DFT results

RuIr (space group P3̄m1, trigonal), (101̄0) surface plane, thickness t = 9.4 Å by DFT (PBE) (remark: doubtful: it includes the strain energy of another functional's geometry) → surface energy γ 2.8 J m-2
MoGe (space group P6/mmm, hexagonal), (101̄0) surface plane, thickness t = 15.6 Å by revPBE (remark: doubtful: it includes the strain energy of another functional's geometry) → surface energy γ 1.6 J m-2
Sc₃GaN₄ (space group I4/mmm, tetragonal), (100) surface plane, thickness t = 11.2 Å by DFT-LDA (remark: doubtful: it includes the strain energy of another functional's geometry) → surface energy γ 1.4 J m-2
Fe₃Ni₂ (space group Immm, orthorhombic), (001) surface plane, thickness t = 6.6 Å by MEAM (force field) → surface energy γ 2.2 J m-2
CuCo₂S₄ (space group I4₁/amd, tetragonal), neutral copper vacancy, 28-atom supercell by DFT-LDA → density of electronic states g(E) within roughly 0.4 eV on either side of the Fermi level 0.588 states/eV per atom
HgSO4 (space group Pmn21), In substituting for Hg, 25% In by DFT (PBEsol) → computed largest energy gap near the Fermi level 1.992 eV, computed energy gap between occupied and unoccupied states 0.000 eV; vs expt.: undoped HgSO4 (Pmn21): band gap 4.13 eV (298 K, UV-Vis-NIR transmittance)
Te₆O₁₁Br₂ (space group Cmcm, orthorhombic), neutral oxygen vacancy (site 1 of 4), 38-atom cell, chemical potentials of the pure elements by PBE+D4 (remark: doubtful: it includes the strain energy of another functional's geometry) → defect formation enthalpy ΔHf 2.7 eV
Ba₂Sr₂HfNbTi₂O₁₂ (space group P4̄m2, tetragonal) by DFT (PBEsol) (remark: doubtful) → density of electronic states g(E) within roughly 0.4 eV on either side of the Fermi level 0.165 states/eV per atom